Calculated properties

| Crystal | Space group | Case | Method | Remark | Result | observed |
|---|---|---|---|---|---|---|
| KF$_{3}$ (potassium fluoride) | R-3m | - | WC | doubtful | hole effective mass m$_{h}$* harmonically averaged over directions 5.991 m0 | - |
| InSe (indium selenide) | C2/m | -4.5% uniaxial deformation along [001] | rVV10 | doubtful: it relaxed to a cell whose proportions differ from the given one's by over 8%; without LO-TO splitting | highest phonon wavenumber at q = 0 (without LO–TO splitting) 198 cm-1 | unstrained InSe (gamma (layered), R3m): highest zone-centre phonon = 227 cm⁻¹ (Raman) |